Calculated properties

- KNaCdSnS₄ (I-4, #82): DFT-HSE06 heat of formation -0.94 eV per atom
- MgZr₃N (Pmmm, #47), under biaxial strain of -1.2% in the (100) plane: DFT-r2SCAN maximum first-shell Zr–neighbour separation r_max 2.254 Å, out-of-plane strain normal to (100) 0.557 %
- AlB₃SbAs₃ (Cm, #8): DFT-r2SCAN mass per unit volume 4.912 g/cm^3, mean nearest-neighbor separation 2.160 Å, a-axis lattice constant 12.06 Å, b-axis lattice constant 3.625 Å, c lattice constant 6.362 Å, β (conventional cell) 99.40 °
- fcc iridium (Fm-3m, #225), under biaxial strain of -0.8% in the (111) plane: DFT-r2SCAN DOS near E_F (about ±0.2 eV) 0.872 states/eV per atom, average Fermi velocity 8.193 10⁵ m/s, directionally averaged bare plasma frequency 10.93 eV, in-plane Drude plasma frequency 10.93 eV, c-axis Drude plasma frequency 10.94 eV, direction-averaged resistivity scaling figure of merit (ρ_0λ) 3.705 10⁻¹⁶ Ω m² [expt.: Ir (Fm-3m): product of resistivity and mean free path = 3.8 10⁻¹⁶ Ω m² (film, 295 K, by Fuchs' model, Fuchs-Sondheimer fit of resistivity against thickness)]